DFT results

When the (011) facet of HgSiS₃ (space group Pnma) is calculated with DFT-r2SCAN (remark: may be polar), the surface energy per unit area is 0.55 J/m^2.
When Mg₂Mn₃O₈ (magnesium manganese oxide) (space group R3̄m) is calculated with DFT-r2SCAN, the shear modulus G is 76 GPa and the E-modulus is 185 GPa.
We ran r2SCAN+rVV10 on MgIn₂SiP₄ (space group I4̄2m) and found that its formation energy per atom is -0.43 eV per atom.
When RuCuGe₂ (ruthenium copper germanide) (space group Pmn2₁) is calculated with DFT-r2SCAN, the formation energy per atom is -0.08 eV per atom.
When BiAsO3 (space group P21/c) is calculated with an optimally tuned hybrid with spin-orbit coupling, the calculated bandgap energy is 3.80 eV.
We ran DFT-PBEsol on the (111) facet of Ti-Re-Al compound Ti₂ReAl (space group Fm3̄m) and found that its electron work function is 4.14 eV.
When Zr₄Mn₃Fe₂Ni₂Ru (space group Amm2) is calculated with DFT-r2SCAN, the shear modulus G is 71 GPa and the E-modulus is 181 GPa.
We ran the study of a defect in DD-RSH-CAM (with r2SCAN's lattice and size correction) on P incorporated on the S sublattice in wurtzite-stannite CZGeS and found that its DD-RSH-CAM acceptor ionisation energy of the defect, measured from the valence band edge is 1.14 eV and its DD-RSH-CAM depth of the defect's deepest level from the nearer band edge is 1.14 eV.
When Ac₃AlO₆ (actinium aluminum oxide) (space group Cmc2₁) is calculated with DD-r2SCANH with spin-orbit coupling, the calculated bandgap energy is 6.25 eV.
We ran learned potential, on a structure that it relaxed and DFT didn't on the (115) facet of Fe-Co-Ni compound FeCo₂Ni₂ (space group P4̄m2) and found that its C adsorption energy from a machine-learned potential (geometry optimized with that potential, not DFT) is 2.23 eV, its O adsorption energy from a machine-learned potential (geometry optimized with that potential, not DFT) is -0.24 eV and its MLIP-predicted adsorption energy difference (C minus O) at the MLIP-optimized geometry without DFT reoptimization is 2.46 eV.
We ran DFT-HSE06 on LiCa₅V₃O₉ (lithium calcium vanadium oxide) (space group C2/m) and found that its volume per atom is 11.8 Å3/atom.
Experimentally, CdGa2Se4 (I-4) has a band gap of 2.43 eV. When cadmium selenogallate (CdGa₂Se₄) (space group C222₁) is calculated with DFT-HSE06, the calculated bandgap energy is 2.13 eV.
We ran r2SCAN+rVV10 on palladium(IV) oxide (PdO₂) (space group P3̄m1) and found that its formation energy per atom is -0.47 eV per atom.
We ran the study of doping limits (r2SCAN, against HSE06's band edges) on SrYAgS₃ (strontium yttrium silver sulfide) (space group C2/m) and found that its p-type pinning level E_pin − E_VBM is -0.11 eV.
In experiments on LaNiO3 (rhombohedral, R-3c), the density is 7.219 g/cm³. We ran DFT-r2SCAN on LaNiO3 (space group R-3) and found that its mass density is 7.09 g/cm3, its energy relative to competing phases is 49 meV atom⁻¹ and its energy of cohesion is 5.86 eV per atom.
When HgBeO₂ (mercury beryllium oxide) (space group P2₁) is calculated with r2SCAN+rVV10, the mass density is 8.44 g/cm3, the energy relative to competing phases is 77 meV atom⁻¹ and the energy of cohesion is 4.24 eV per atom.
When the (021) facet of La₃CBi (space group Cmmm) is calculated with DFT-r2SCAN, the surface energy per unit area is 0.66 J/m^2.
We ran DFT-r2SCAN on the (101) facet of K₂AlH₅ (potassium aluminum hydride) (space group P4/mmm) and found that its surface energy per unit area is 0.29 J/m^2.
When ordered NaAgGa₀.₂₅Al₁.₇₅O₄ (space group P1) is calculated with DFT-HSE06, the net magnetic moment μ is 0.00 μ_B/atom.
In experiments on HfO2 (P21/c), the density is 10.108 g/cm³ (monoclinic, baddeleyite type, 298 K, X-ray density) and the cohesive energy is 7.81 eV per atom (monoclinic, atomization enthalpy at 298 K, thermochemical cycle). When monoclinic hafnium(IV) oxide is calculated with DFT-r2SCAN, the mass density is 10.10 g/cm3, the energy relative to competing phases is -389 meV atom⁻¹ and the energy of cohesion is 7.82 eV per atom.
When the Ti-Co-Zn-Al compound Ti₁₂Co₁₃ZnAl₃₃ (space group P4/mmm) is calculated with DFT-r2SCAN, the mass density is 4.68 g/cm3, the energy relative to competing phases is 33 meV atom⁻¹, the energy of cohesion is 4.51 eV per atom and the electronic density of states at the Fermi level N(E_F) is 0.47 per eV per atom.
When Ba₇Fe₈CrAs₁₆O₄₄ (space group Pm) is calculated with r2SCAN+U (remark: the magnetic order is undecided), the net magnetic moment μ is 0.05 μ_B/atom.
When CdZnBe2O4 (space group Pc) is calculated with DFT-r2SCAN, the shear modulus G is 72 GPa and the E-modulus is 188 GPa.
We ran DFT-r2SCAN on the (111) facet of Co-Ni compound CoNi (space group Pmma) and found that its surface energy per unit area is 2.52 J/m^2.